CsCu(SO4)2 in C2/m was studied in r²SCAN+U, where its max. atomic moment equals 1.02 Bohr magnetons, its magnetization equals 0.00 T and its energy change from FM to the most stable non-FM ordering equals -15 meV per magnetic atom.
The (20-3) facet of InGa15Ge8S8 in C2, #5 was studied in DFT (r2SCAN), where its γ_surf equals 0.7 J m-2.
K2CdGeS4 in I-42m, #121 was studied in r²SCAN+rVV10, where its ΔEf equals -1.0 eV/atom.
The (210) facet of Hf2NbGe2 in P4/mbm, #127 was studied in r²SCAN+rVV10, where its γ_surf equals 2.5 J m-2.
Experimentally, HfSe2 (P-3m1) has a band gap of 1.1 eV. Within DD-r²SCANH with spin-orbit coupling, 1T-HfSe2 in P-3m1 is found to have a computed band gap of 1.2 eV.
CaPd6In6 in Immm, #71 was studied in RPBE, where its H adsorption energy (RPBE) equals -0.07 eV and its ΔE_H* − ΔE_S* (RPBE) equals 1.28 eV.
GdPd3As2 in C2/m was studied in DFT (r2SCAN), where its atomic volume equals 18 Å3/atom.
Within r²SCAN+rVV10, a neutral copper-site vacancy in Rb2CuTaTe4 in Fddd, #70 (Cu-rich) is found to have a ΔEf of 1.0 eV.
Within DFT (r2SCAN), Hf3TiO8 in P-1 is found to have an atomic volume of 11 Å3/atom.
Within hybrid DFT (HSE06), AgMgGaTe3 in Cm, #8 is found to have a computed band gap of 1.0 eV.
Within r²SCAN+rVV10, K2PdF5 in P4/mmm, #123 is found to have a ΔEf of -2.4 eV/atom.
The (10-12) surface of YHf2N3 in P-3m1 (slab: large) was studied in the study of adsorption in BEEF-vdW (on RPBE's structures), where its Bayesian error estimate σ for the adsorption energy of hydrogen (BEEF-vdW) equals 0.20 eV, its Bayesian error estimate σ for the adsorption energy of nitrogen (BEEF-vdW) equals 0.16 eV and its BEEF-vdW ensemble standard deviation of E_ads(H) − E_ads(N) equals 0.10 eV.
Within DFT (r2SCAN), Sm2GaTe in R-3m, #166 is found to have a compression modulus of 60 GPa.
When RuSbTe (P21/c) is measured, the band gap is 0.5 eV. arsenopyrite-type RuSbTe was studied in hybrid DFT (HSE06), where its computed band gap equals 1.5 eV.
Within DFT (r2SCAN), the (001) facet of ZrGaAl2 in I4/mmm, #139 is found to have a γ_surf of 1.7 J m-2.
Within the study of doping limits (r²SCAN+rVV10, against HSE06's band edges), Sr3In2P4 in Pnnm, #58 is found to have a CBM energy minus n-type Fermi-level pinning energy of -0.50 eV and a Fermi-level limit for hole doping, measured upward from the top of the valence band of -0.22 eV.
Within DFT (r2SCAN), the (001) facet of Ca2InN in Cmcm, #63 is found to have an adsorption energy of intact N2 (r²SCAN) of -0.26 eV.
wolframite InNbO4 was studied in DFT (r2SCAN), where its separation between the self-trapped electron level and the bottom of the conduction band equals 0.78 eV, its self-trapping energy EST for electrons equals 0.21 eV and its small electron polaron binding energy on a metal or metalloid site equals 0.21 eV.
Within DFT (r2SCAN), In2Ga4O9 in C2/m, #12 is found to have a shear elastic modulus of 67 GPa and a Young's modulus of 176 GPa.
Within DFT (r2SCAN), YWC2 in Pnma, #62 is found to have an atomic volume of 13 Å3/atom.
CaFe2O4-type BaHo2O4 was studied in DFT (r2SCAN), where its ε(0) equals 18.
In the lab, Sr3Al2O6 (Pa-3) shows a band gap of 6.3 eV. Sr3Al2O6 in R-3m, #166 was studied in hybrid DFT (HSE06), where its computed smallest direct band-gap energy Eg,dir equals 4.94 eV and its computed electronic band gap Eg with SOC included equals 4.92 eV.
Within RPBE, the (01-12) facet of L11 NiCu in R-3m, #166 (remark: on (01−12), next to Ni) is found to have a RPBE activation energy for NH3 dissociation from the gas phase of 0.75 eV, a DFT-RPBE NH3 dissociation barrier relative to the adsorbed molecule of 1.15 eV and a RPBE transition-state energy for NH3 dissociation of 0.75 eV.
When HfO2 (P21/c) is measured, the highest zone-centre phonon is 774 cm⁻¹ (monoclinic, highest Raman-active mode, Raman spectroscopy). Within DFT (r2SCAN), monoclinic HfO2 (remark: without LO-TO splitting) is found to have a maximum zone-center phonon frequency (no LO-TO splitting) of 770 cm^-1.